Computed values

[N12-SX] ZrSe₂ (space group R3̄m), 2D sheet, 3-layer slab: theoretical band gap E_g = 1.06 eV; vs lab value: ZrSe2 (P-3m1): band gap = 1.1 eV (film, doped, 1 layer, 300 K, ARPES)
[RS-DDH] two-layer pseudowollastonite (CaSiO3) (space group C2/c), Fe substituting for Si (site 1 of 2), 1 in 6: theoretical largest gap near E_F = 4.516 eV, theoretical E_gap (HOMO-LUMO) = 4.516 eV, M_tot per cell = 4 μB, maximum spin magnetic moment on a single atom = 3.101 μB
[r2SCAN] Ni₅SiSe₂ (space group I4/mmm) (remark: doubtful: it includes the strain energy of another functional's geometry): formation energy from the elements = -0.42 eV atom⁻¹
[WC] Cs₂K₂CdP₂ (space group R3̄m): hole conductivity effective mass (directional harmonic mean) = 1.270 m₀
[r2SCAN+D3(BJ)] MoReS₄ (space group C2/m), 2D sheet, 2-layer slab: cleavage energy E_cl = 0.45 J/m²
[revTPSS] Ti₄AlN₃ (space group P6₃/mmc), Br_N defect (site 2 of 2), dopant: Br, 16.7%: theoretical E_gap (HOMO-LUMO) = 0.000 eV
[HSE06] Sc₂Co₃Al (space group P6₃/mmc): average DOS within approximately ±0.4 eV of the Fermi level = 0.610 states/eV per atom
[r2SCAN] SrAg₂Zn(112̄0) surface (space group R3̄m), d_slab = 4.5 Å: workfunction = 3.52 eV
[PBEsol] cubic perovskite BaMoO3 (space group Pm-3m), Nb substituting for Ba, 1 in 8 (remark: doubtful: the cell's symmetry or starting geometry may have kept it from a lower structure): average DOS within approximately ±0.4 eV of the Fermi level = 0.476 states/eV per atom
[MACE-MPA-0 (machine-learned potential)] CsCaSbBr₆ (space group P312): single-crystal elastic constant C44 = 3.33 GPa, VRH Poisson's ratio = 0.319, polycrystalline longitudinal sound velocity = 2.169 km s⁻¹, polycrystalline transverse sound velocity = 1.119 km s⁻¹, θ_D^el = 104.8 K
[HSE06] Ba₃W₂O₉ (space group R3̄c), Na_Ba defect, 1 of 6 replaced: substitution energy = 5.27 eV
[MS-PBEl] In2AsSb (space group C2/m): average DOS within approximately ±0.2 eV of the Fermi level = 0.535 states/eV per atom
[r2SCAN] CoTi₂S₄ (space group C2/m): volume = 15.5 Å³ per atom
[r2SCAN] Ga₆Al₂AsSb₇ (space group P3m1), V_Ga× defect (site 2 of 6), calculated in a cell of 48 atoms (remark: doubtful: the moment doesn't fit the electron count, so bands are partly filled on this k-mesh): theoretical E_gap (HOMO-LUMO) = 0.000 eV
[LDA] PtAg₂(101̄1) surface (space group P3̄m1), d_slab = 6.9 Å (remark: doubtful: it includes the strain energy of another functional's geometry): surface energy per unit area = 1.97 J/m²
[PET-OMat-S (machine-learned potential)] mitrofanovite Pt₃Te₄, Ru_Pt defect (next to 6 Te), 1 of 12 replaced: substitution energy = 0.80 eV